First-principles data

Q: What does PET-OMAD-S (machine-learned potential) give for tetragonal SnTi2BaS6 (P4/mmm, #123) (remark: without LO-TO splitting)?
A: The top zone-centre optical mode is 404 cm-1.

Q: What does PET-OMAD-S (machine-learned potential) give for tetragonal CuO (P4_2/mmc, #131) (+1.5% biaxial strain in the (001) plane, other dimensions held) (remark: without LO-TO splitting)?
A: The top zone-centre optical mode is 513 cm-1.
In experiments on unstrained CuO (monoclinic tenorite, C2/c), the highest zone-centre phonon is 633.5 cm⁻¹ (powder, in situ Raman).

Q: What does PET-OMat-S (machine-learned potential) give for HfVTi2O8 (P422) (remark: without LO-TO splitting)?
A: The top zone-centre optical mode is 748 cm-1.

Task: estimate the AM05 result for 3C-SiC (F-43m, #216) (remark: without LO-TO splitting).
Answer: top zone-centre optical mode 788 cm-1
When it is measured, the highest zone-centre phonon is 797.5 cm⁻¹ (3C (zinc blende), 292 K, FTIR reflectance).

Q: What does PET-OMat-S (machine-learned potential) give for orthorhombic Al4P2AsSb (Amm2, #38) (remark: without LO-TO splitting)?
A: The top zone-centre optical mode is 400 cm-1.

Task: estimate the PBE+D3(BJ) result for cubic BiLi3 (Fm-3m, #225) (+1.2% biaxial strain in the (001) plane) (remark: without LO-TO splitting).
Answer: top zone-centre optical mode 342 cm-1

Q: What does DFT-PBEsol give for SrCdHf2O6 (Fm-3m) (remark: without LO-TO splitting)?
A: The top zone-centre optical mode is 895 cm-1.

Task: estimate the DFT-PBEsol result for orthorhombic HfSiO4 (Cmmm, #65) (remark: without LO-TO splitting).
Answer: top zone-centre optical mode 853 cm-1
Experimentally, HfSiO4 (I41/amd) has a highest zone-centre phonon of 1018 cm⁻¹ (Raman spectroscopy).